In4NSbPAs (#8) by PET-OMat-S+D3(BJ) (machine-learned potential) (remark: without LO-TO splitting) → maximum zone-center phonon frequency (no LO-TO splitting) 477 1/cm
Hg3ZnSTe3 (#160) by SevenNet-0 (machine-learned potential) (remark: without LO-TO splitting) → maximum zone-center phonon frequency (no LO-TO splitting) 255 1/cm
ScAg3As2O8 (C2/m), at 4 GPa by SevenNet-0 (machine-learned potential) (remark: without LO-TO splitting) → maximum zone-center phonon frequency (no LO-TO splitting) 824 1/cm
Zr2Co (#139), lattice parameters set to Ti2Co values by DFT (PBEsol) (remark: without LO-TO splitting) → maximum zone-center phonon frequency (no LO-TO splitting) 296 1/cm
Ag2SnF6 (#162), lattice parameters set to Na2SnF6 values by r2SCAN meta-GGA (remark: without LO-TO splitting) → maximum zone-center phonon frequency (no LO-TO splitting) 632 1/cm
Ac2SeSBr2 (#115), biaxially strained by +0.5% in the (001) plane by r2SCAN+D3(BJ) (remark: without LO-TO splitting) → maximum zone-center phonon frequency (no LO-TO splitting) 216 1/cm
PbGeTe4 (I422) by HSE06 hybrid DFT (remark: without LO-TO splitting) → maximum zone-center phonon frequency (no LO-TO splitting) 185 1/cm
Li2BaSiS4 (#121) by PET-MAD-S 1.6 (machine-learned potential) (remark: without LO-TO splitting) → maximum zone-center phonon frequency (no LO-TO splitting) 503 1/cm
Sn5S2Se2Te (R3m), on the lattice of Pb5S2Se2Te by r2SCAN meta-GGA (remark: without LO-TO splitting) → maximum zone-center phonon frequency (no LO-TO splitting) 206 1/cm
BaSbAsO6 (#149) by HSE06 hybrid DFT (remark: without LO-TO splitting) → maximum zone-center phonon frequency (no LO-TO splitting) 718 1/cm
tetragonal zircon BVO, uniaxial [100] strain of +1.6% by DFT (PBEsol) (remark: without LO-TO splitting) → maximum zone-center phonon frequency (no LO-TO splitting) 856 1/cm [observed: unstrained BiVO4 (I41/amd): highest zone-centre phonon = 858 cm⁻¹ (Raman)]
TiPtNiZn (#119), uniaxial [100] strain of -0.75% by SevenNet-0 (machine-learned potential) (remark: without LO-TO splitting) → maximum zone-center phonon frequency (no LO-TO splitting) 182 1/cm